DFT results

| Formula | Method | AFQMC equilibrium volume [Å^3/atom] | Relative AFQMC correction to the equilibrium volume [%] | Auxiliary-field QMC bulk modulus B [GPa] | experimental value |
|---|---|---|---|---|---|
| CdTe | AFQMC on the volume (with the RPA's size correction) | 34.32 | -2.6 | 45 | volume 34.01 Å³/atom (diffraction), bulk modulus 42.4 GPa (zincblende) |
| rock-salt SrO | AFQMC on the volume (with the RPA's size correction) | 17.06 | -0.6 | 94 | volume 17.18 Å³/atom (diffraction), bulk modulus 88 GPa (ultrasonic pulse-echo) |